Computed values

Crystal & Symmetry & Case & Functional & Remark & Result & lab value \\
\hline
ordered Hg0.25Zn0.75S & P3m1, no. 156 & sheared by +1.12% between the [1-100] and [11-20] axes & WC & - & hole mass (harmonic mean over directions) 0.524 m_e & - \\
LuRuB & P-62m, no. 189 & +1% (0001) biaxial strain & GGA-PBEsol & - & lattice constant a 6.621 Å; lattice constant c 3.276 Å; density 11.49 g/cm³; mean distance to the nearest neighbour 2.462 Å; shortest distance from Ru to its first shell of neighbours 2.308 Å; longest distance from Ru to its first shell of neighbours 2.883 Å & - \\
Cd3Sn2MgO6 & P4mm & - & MACE-MPA-0 (machine-learned potential) & doubtful: it includes the strain energy of another functional's geometry & formation energy -1.23 eV per atom & - \\
Pb2SnTiO6 & Pmm2 & - & r2SCAN meta-GGA & - & electron effective mass 0.60 electron masses & - \\
FePtGa2 & P4/mmm, no. 123 & - & GGA-PBE & doubtful & density of states within about 0.2 eV of the Fermi level 0.292 states/eV per atom & - \\
ordered Sn0.25Si0.75 & Pmn2_1, no. 31 & cell parameters taken from GeSi3 & GGA-PBE & without LO-TO splitting & highest zone-center phonon 542 cm⁻¹ & - \\
ordered Zr0.8Hf0.2O2 & R-3m, no. 166 & - & GGA-PBEsol & - & electron effective mass 0.82 electron masses & - \\
NiO & R-3m, no. 166 & - & GGA-PBEsol & - & volume 8.8 Å³ per atom & NiO (Fm-3m): volume = 9.12 Å³/atom (diffraction) \\
Li2Ag3In3 & Cm, no. 8 & +3% biaxial strain in (001), no Poisson relaxation & GGA-PBE & - & mean distance to the nearest neighbour 2.898 Å; shortest distance from In to its first shell of neighbours 2.847 Å; longest distance from In to its first shell of neighbours 3.364 Å & - \\
MnTe & P63/mmc & -1% biaxial strain in the (0001) plane & GGA-PBEsol & - & lattice constant a 3.932 Å; density 7.258 g/cm³; mean distance to the nearest neighbour 2.754 Å; shortest distance from Te to its first shell of neighbours 2.754 Å; longest distance from Te to its first shell of neighbours 2.754 Å; strain normal to the (0001) plane 0.763 % & unstrained MnTe (NiAs type, P63/mmc): a = 4.12, c = 6.69 Å; unstrained MnTe (α, NiAs type, P63/mmc): density = 6.14 g/cm³ (from older lattice constants, X-ray lattice constants) \\
PbCdS2 & P3m1 & on the lattice of PbCdSe2 & HSE06@PBE & - & calculated band gap 2.05 eV & - \\
hcp Zr & - & - & GGA-PBEsol & without LO-TO splitting & highest zone-center phonon 159 cm⁻¹ & - \\
MgSnN2 & R3m, no. 160 & at 3 GPa & PET-MAD-S 1.6 (machine-learned potential) & - & volume 13.8 Å³ per atom & - \\
CaAuAs & P6_3/mmc, no. 194 & - & r2SCAN meta-GGA & without LO-TO splitting & highest zone-center phonon 221 cm⁻¹ & - \\
RhIr2 & P-3m1, no. 164 & - & GGA-PBEsol & - & density of states within about 0.2 eV of the Fermi level 1.039 states/eV per atom; mean Fermi velocity 6.062 10⁵ m/s & - \\
TaRu3O8 & Cmmm, no. 65 & - & WC & - & density of states within about 0.4 eV of the Fermi level 0.594 states/eV per atom & - \\
ordered W0.5Mo0.5N & Pmc2_1, no. 26 & +1.5% (100) biaxial strain & GGA-PBE & - & calculated band gap 0.00 eV & - \\
ordered SrHf0.5Zr0.5O3 & P4/mbm, no. 127 & - & MACE-MPA-0 (machine-learned potential) & - & volume 14.2 Å³ per atom & - \\
MnP-type PdGe & Pnma, no. 62 & sheared by +3.6% between the [100] and [001] axes & r2SCAN meta-GGA & - & calculated band gap 0.00 eV & - \\
α-AlF3 & - & - & GGA-PBEsol & without LO-TO splitting & highest zone-center phonon 694 cm⁻¹ & - \\
GeY2Sb2Te7 & P3m1, no. 156 & - & rev-vdW-DF2 & - & volume 32.0 Å³ per atom & - \\
VAsCl & P3m1, no. 156 & +2% (0001) biaxial strain & PBE+D3(BJ) & - & lattice constant a 3.245 Å; lattice constant c 17.59 Å; density 5.010 g/cm³; mean distance to the nearest neighbour 2.433 Å; shortest distance from V to its first shell of neighbours 2.401 Å; longest distance from V to its first shell of neighbours 2.508 Å & - \\
ordered PbSe0.5Te0.5 & R3m, no. 160 & - & r2SCAN meta-GGA & - & calculated smallest direct gap 1.506 eV & PbSe0.5Te0.5 (alloy, Fm-3m): band gap = 0.3 eV (300 K, optical gap) \\
FeNi2ZnAl2 & Pm, no. 6 & - & GGA-PBE & - & shortest distance from Al to its first shell of neighbours 2.441 Å; longest distance from Al to its first shell of neighbours 2.956 Å & - \\